Computed values

| formula | space group | system | functional | remark | result | measured |
|---|---|---|---|---|---|---|
| Sr$_{3}$Hf$_{2}$PbO$_{9}$ | P-3m1 | - | TM | - | volume 14 Å³/atom | - |
| Cr$_{2}$Co | Fd-3m | (111)-plane biaxial strain: -1.5% | HSE06 | without LO-TO splitting | highest zone-center phonon 326 cm-1 | - |
| SrZn5 | P6/mmm | - | HSE06 | - | lowest optical phonon at the zone centre (negative if imaginary) 54.60 cm⁻¹ | - |
| NiPtAl$_{2}$ | P4/mmm | in the RuPtAl$_{2}$ lattice | LAK | - | magnetic moment 0.0 μB/atom | - |
| Fr2KScI6 | Fm-3m | - | PBEsol | doubtful | electron effective mass 1.53 m_e | - |
| Mo2CuAl9 | P312 | - | PBEsol | - | volume 15 Å³/atom | - |
| TiSn$_{3}$S$_{4}$Se$_{4}$ | P3m1 | - | r2SCAN+D3(BJ) | without LO-TO splitting | highest zone-center phonon 338 cm-1 | - |
| MgIn$_{2}$SeS$_{3}$ | P1 | - | PBEsol | without LO-TO splitting | highest zone-center phonon 342 cm-1 | - |
| Mg$_{2}$CdZn$_{3}$Te$_{6}$ | P3m1 | (0001)-plane biaxial strain: +2.4% | PBEsol | - | calculated band gap 1.0 eV | - |
| Zn$_{2}$InGa$_{3}$O$_{8}$ | R-3m | - | PET-OMAD-S (machine-learned potential) | - | elastic constant C44 58.19 GPa; Poisson's ratio (Hill average) 0.320; longitudinal speed of sound in a polycrystal 6.435 km/s; transverse speed of sound in a polycrystal 3.313 km/s; elastic Debye temperature 497.3 K | - |
| cubic perovskite CsCaBr3 | Pm-3m | +0.5% uniaxial strain along [001] | PBEsol | without LO-TO splitting | highest zone-center phonon 208 cm-1 | - |
| Sn$_{6}$SiO$_{8}$ | F-43m | - | r2SCAN | doubtful: the cells may differ in a second way, such as a distortion that only some of them made, so their differences needn't come from the stated change | long-wavelength refractive index (mean over directions) 2.240 | - |
| Ba3SrCl4Br4 | I4mm | - | PET-OMAD-S (machine-learned potential) | - | transverse speed of sound in a polycrystal 1.636 km/s; elastic Debye temperature 170.3 K | - |
| Mg$_{3}$CdZn$_{2}$Se$_{6}$ | P1 | - | PBEsol | - | calculated band gap 1.7 eV | - |
| Ag$_{2}$InGaSeTe$_{3}$ | P1 | - | HSE06 | - | mean distance from Ga to its 4 nearest neighbours 2.590 Å | - |
| Ba$_{4}$As$_{2}$HBr | R-3m | (0001)-plane biaxial strain: +1.5% | HSE06 | - | lowest optical phonon at the zone centre (negative if imaginary) 29.79 cm⁻¹ | - |
| L10 FeCo | P4/mmm | - | HISS | - | volume 12 Å³/atom | FeCo (Pm-3m): volume = 11.66 Å³/atom (diffraction) |
| Mg2AsP7 | P1 | - | PBEsol0+SOC | - | calculated smallest direct gap 1.769 eV | - |
| LuBr$_{2}$Cl | P1 | - | rVV10 | doubtful | electron effective mass 1.37 m_e | - |
| Ti$_{3}$Zn$_{2}$In | Cmmm | - | r2SCAN | - | calculated band gap 0.0 eV | - |
| Sr$_{3}$PBr$_{3}$ | Pm-3m | - | LDA | - | calculated smallest direct gap 1.371 eV | - |
| TiV$_{2}$Co$_{6}$Sn$_{3}$ | Immm | pressurized to 16 GPa | PET-OMat-S (machine-learned potential) | without LO-TO splitting | highest zone-center phonon 296 cm-1 | - |
| K$_{3}$RbBeP$_{2}$ | R3m | - | r2SCAN | doubtful | hole mass (harmonic mean over directions) 2.981 m_e | - |
| BiSe | Fm-3m | - | TPSS | - | volume 29 Å³/atom | volume = 26.87 Å³/atom (diffraction) |
| Mg$_{3}$Y | Pm-3m | - | r2SCAN | - | density of states within about 0.2 eV of the Fermi level 0.802 states/eV per atom; mean Fermi velocity 5.003 10⁵ m/s | - |
| Ba$_{2}$IrCu | R3m | pressurized to 2 GPa | PET-OMAD-S (machine-learned potential) | - | volume 31 Å³/atom | - |
| NiSb$_{2}$ | Fm-3m | - | HSEsol | - | bulk modulus 104 GPa | - |
| Au$_{3}$Ag$_{4}$ | Immm | - | LDA | - | density of states within about 0.2 eV of the Fermi level 0.243 states/eV per atom | - |
| In2Ga2PSb3 | Cm | - | B1WC | - | calculated smallest direct gap 0.569 eV | - |
| SrAgSb | P6$_{3}$/mmc | - | LAK | doubtful: it includes the strain energy of another functional's geometry | formation energy -0.8 eV/atom | - |
| CuAu-type NbIr | - | - | vdW-DF-cx | - | density of states within about 0.2 eV of the Fermi level 0.817 states/eV per atom; mean Fermi velocity 6.177 10⁵ m/s | - |
| TiNi$_{5}$ | Cmmm | -3% uniaxial deformation along [001] | HSE06 | without LO-TO splitting | highest zone-center phonon 284 cm-1 | - |